{"formula": "hexagonal WSe2", "sg": "P-6m2", "case": "+3% equibiaxial strain in (0001)", "xc": "HSE06+D3", "computed smallest direct gap [eV]": 1.664, "hole mass (harmonic mean over directions) [m_e]": 0.726, "energy relative to the unstrained cell [meV/atom]": 26.65, "mean in-plane stress, positive in tension [GPa]": 6.581, "expt.": "WSe2 (2H (Bernal-stacked) bilayer, P63/mmc): hole mass 0.38 m_e (few layers, 2 layers, scanning SET compressibility); unstrained WSe2 (P63/mmc): smallest direct gap 1.69 eV (0 K, reflectance of the A exciton)"}
{"formula": "tetragonal CrPt5", "sg": "P4/mmm", "case": "+0.5% equibiaxial strain in (001)", "xc": "PBEsol+DMFT", "largest lasting moment of a d shell in the paramagnet [μB]": 1.270, "largest instantaneous moment of a d shell [μB]": 2.432, "mass enhancement of the quasiparticles": 1.455}
{"formula": "trigonal MgHfN2", "sg": "P3m1", "case": "-1% equibiaxial strain in (11-20)", "xc": "DFT (PBEsol)", "volume [Å³ per atom]": 12.2}
{"formula": "rhombohedral ZrTiC", "sg": "R3m", "xc": "DFT (PBEsol)", "volume [Å³ per atom]": 15.0}
{"formula": "cubic Ir2AlGa", "sg": "Fm-3m", "xc": "DFT (PBEsol)", "density [g/cm³]": 14.66, "mean distance to the nearest neighbour [Å]": 2.606, "lattice constant a [Å]": 6.019, "mean distance from the Al site to its 8 nearest neighbours [Å]": 2.606}
{"formula": "orthorhombic CSe2", "sg": "Cmce", "xc": "rVV10", "volume [Å³ per atom]": 27.8}
{"formula": "L10 NiFe", "sg": "P4/mmm", "case": "-1.5% uniaxial strain parallel to [100]", "xc": "DFT (PBEsol)", "remark": "not the ground state", "net magnetic moment [μB per atom]": 0.00, "expt.": "unstrained Fe0.5Ni0.5 (alloy, Fm-3m): saturation moment per atom 1.69 μB (experimental value quoted from Swartzendruber et al.)"}
{"formula": "YTiPt2", "sg": "P4/mmm", "xc": "r2SCAN meta-GGA", "bulk modulus [GPa]": 148}
{"formula": "monoclinic PbGe3Te4", "sg": "Pm", "xc": "evGW0@r²SCAN", "remark": "doubtful: the cells may differ in a second way, such as a distortion that only some of them made, so their differences needn't come from the stated change", "onset of strong absorption (10 per μm) [eV]": 1.168, "reflectance at 589 nm [%]": 55.67, "refractive index at 589 nm": 5.191, "extinction coefficient at 589 nm": 2.918, "refractive index at 193 nm": 0.822, "extinction coefficient at 193 nm": 1.955}
{"formula": "triclinic HfZr3O8", "sg": "P1", "case": "+0.75% equibiaxial strain in (001)", "xc": "r²SCAN+rVV10", "remark": "doubtful", "mean electron effective mass [electron masses]": 1.90}
{"formula": "monoclinic ZrTiSe3Te", "sg": "Cm", "case": "-1% equibiaxial strain in (100)", "xc": "HSE06 hybrid DFT", "density of states within about 0.2 eV of the Fermi level [states/eV per atom]": 0.077}
{"formula": "cubic Y2Zr2O7", "sg": "Fd-3m", "case": "+3.6% uniaxial strain parallel to [001]", "xc": "HSE06 hybrid DFT", "computed band gap [eV]": 4.43}
{"formula": "orthorhombic HfIrAg", "sg": "Cmcm", "xc": "WC", "density of states within about 0.2 eV of the Fermi level [states/eV per atom]": 0.412}
{"formula": "orthorhombic CaMn2O5", "sg": "Pmmn", "case": "+2% uniaxial strain parallel to [001]", "xc": "M06-SX", "computed band gap [eV]": 2.17}
{"formula": "PbCoS2", "sg": "P4/nmm", "case": "spins alternating (100) planes", "xc": "GAM", "remark": "doubtful: it includes the strain energy of another functional's geometry", "energy relative to the ferromagnetic start [meV per Co atom]": 8.63}
{"formula": "monoclinic SnGeSeTe", "sg": "Pm", "case": "(001)-plane biaxial strain: +3%, cell clamped out of plane", "xc": "HSE06 hybrid DFT", "computed band gap [eV]": 1.16}